Simulation summary

Task: estimate the DFT-LDA result for perovskite CaTiO3 with 4 Y for Ca and 4 Al for Ti in 8 formula units (one quasi-random cell, stress-free, space group P1, pseudocubic axes a ≤ b ≤ c) (remark: not checked against measurements).
Answer: cell length a 3.698 Å, b 3.730 Å, unit-cell dimension c 3.730 Å and cell volume per formula unit 51.44 Å^3

In experiments on NiAs2 (Pnnm), a = 4.758, b = 5.795, c = 3.544 Å (diffraction, on the paper's own axes).
Q: What does r2SCAN meta-GGA give for rammelsbergite (NiAs2) (Pnnm, orthorhombic) (axes c < a < b)?
A: The a-axis length is 4.742 Å, the b is 5.772 Å and the cell length c is 3.565 Å.